Simulation summary

compound & space group & experiment & theory & heat of formation [eV per atom] \\
\hline
D024 TiPd3 & P63/mmc & formation enthalpy = -260 kJ/mol, or -0.6737 eV/atom (powder, direct synthesis calorimetry) & BEEF-vdW, with its ensemble's spread & -0.6 \\
K$_3$SmGa$_3$B$_{12}$S$_{12}$I & No. 182 & - & r2SCAN+D3 & -0.9 \\